DFT results

| Compound | Symmetry | Case | Functional | Remark | Result | measured |
|---|---|---|---|---|---|---|
| PtS2 | Pa-3 | (001) surface, 8.7 Å film | DFT (PBEsol) | doubtful: the cells may differ in a second way, such as a distortion that only some of them made, so their differences needn't come from the stated change | ionization potential 5.29 eV | - |
| YRuBi | F-43m | (110)-oriented surface, 9.4 Å thick | DFT (PBE) | - | density of states within about 0.2 eV of the Fermi level 1.074 states/eV per atom | - |
| GeSb2S4 | R3m | point defect I_S (site 3 of 4), substituted fraction x = 1/16 | rev-vdW-DF2 | - | substitution energy 1.18 eV | - |
| In2TeSe | R3m | - | PBE+D3(BJ) | - | lattice constant a 4.204 Å; lattice constant c 25.35 Å | - |
| Sc3InN4 | P4/mmm | point defect V_N[0] (next to 6 Sc), 32-atom supercell | DFT (PBE) | doubtful | net spin moment of the cell 0.397 μB; largest spin moment on one atom 0.047 μB | - |
| PbCdSeTe | R3m | (11-20)-oriented surface, 6.4 Å thick | DFT (PBEsol) | - | surface energy 0.30 J/m² | - |
| cadmium(II) fluoride | - | (111)-oriented film, ca. 10 Å thick, outermost fluorine exchanged for hydrogen | r2SCAN meta-GGA | - | calculated band gap 2.73 eV | - |
| Bi2Sb2PO4Cl | Cm | - | MACE-MPA-0 (machine-learned potential) | - | highest zone-centre vibration of the computed cell 530.4 cm⁻¹ | - |
| MnCo2 | P-3m1 | (0001)-oriented surface, 17.6 Å thick | r2SCAN meta-GGA | doubtful | calculated band gap 0.00 eV | - |
| CsCl-type nickel monoaluminide | - | (110)-oriented surface, 4.0 Å thick | DFT (PBEsol) | - | work function 4.81 eV | work function 4.81 eV (CsCl structure (B2), (110) face, photoemission low-energy cutoff) |
| W3Re | Pm-3n | neutral W vacancy, 32-atom cell | DFT (PBEsol) | - | mean outward shift of the defect site's first shell of neighbours -0.038 Å; largest shift of a host atom 0.141 Å | - |
| C15 YIr2 | Fd-3m | neutral Y vacancy, 24-atom cell | DFT (PBEsol) | - | mean outward shift of the defect site's first shell of neighbours -0.043 Å; largest shift of a host atom 0.323 Å | - |
| In3Ga2P2As3 | Imm2 | - | PET-OMat-S (machine-learned potential) | - | volume 25.9 Å³ per atom | - |
| GaBP2 | P3m1 | (11-20) surface, 3.5 Å film | HSE06@PBE | - | ionization potential 6.03 eV | - |
| Fe2Pt3Ni | P2/m | (001) surface, 13.2 Å film | RPBE | - | calculated band gap 0.00 eV | - |
| Ga2Al3P2As3 | Cm | - | RPBE+D3 | doubtful: it includes the strain energy of another functional's geometry | energy of formation -0.48 eV per atom | - |
| CuBiOTe | P4/nmm | - | r2SCAN meta-GGA | doubtful: so small a gap may close between the k-points | calculated band gap 0.06 eV | optical gap 0.4 eV (optical absorption) |
| beta-gallium(III) nitride | - | (110)-oriented surface, 8.0 Å thick | DFT (PBE) | - | surface energy 1.71 J/m² | - |
| InGaNAs | R3m | (11-20)-oriented surface, 5.6 Å thick | r2SCAN meta-GGA | - | ionization potential 4.90 eV | - |
| Al4C2Si | R-3m | (11-20)-oriented surface, 7.1 Å thick | vdW-DF-cx | - | calculated band gap 0.28 eV | - |
| O1-nickel(IV) oxide | - | two-dimensional structure, 1 layer thick | HSEsol | - | ionization potential 9.79 eV | - |
| Cu2InGaO4 | Pmma | point defect V_Ga[0], 32-atom supercell | HSE06 hybrid DFT | doubtful | calculated widest gap near the Fermi level 0.427 eV | - |
| PdNiGeSi | Pmm2 | - | DFT (PBEsol) | - | density of states within about 0.2 eV of the Fermi level 0.293 states/eV per atom; mean Fermi velocity 6.492 10⁵ m/s; shear modulus (Hill average) 44.14 GPa; Young's modulus (Hill average) 121.4 GPa; Poisson's ratio (Hill average) 0.376; longitudinal speed of sound in a polycrystal 5.188 km/s | - |
| GeSi4C5 | P3m1 | point defect Al_Si (site 2 of 4), substituted fraction x = 1/16 | optB86b-vdW | - | calculated widest gap near the Fermi level 1.467 eV; calculated gap between filled and empty levels 0.000 eV | - |